Relaxed structures from a DFT study of diamond (Fd-3m) with Bi on 3.12% of the C sites (5.5×10²¹ cm⁻³); periodic array of neutral dopants, at the undoped r2SCAN lattice

They can include metastable forms, forms that only their symmetry keeps from distorting, and reference structures, such as a clean host or a free molecule. Many lattices were held, and may come from another functional.

A doped cell (BiC31), relaxed in r2SCAN on the undoped crystal's lattice:
{"group": "I-43m", "cell": {"a": 7.119}, "sites": [["Bi", "2a", 0, 0, 0], ["C", "6b", 0, 0, 0.5], ["C", "8c", 0.1577, 0.1577, 0.8423], ["C", "24g", 0.0061, 0.2579, 0.7421], ["C", "24g", 0.1198, 0.1198, 0.3765]]}
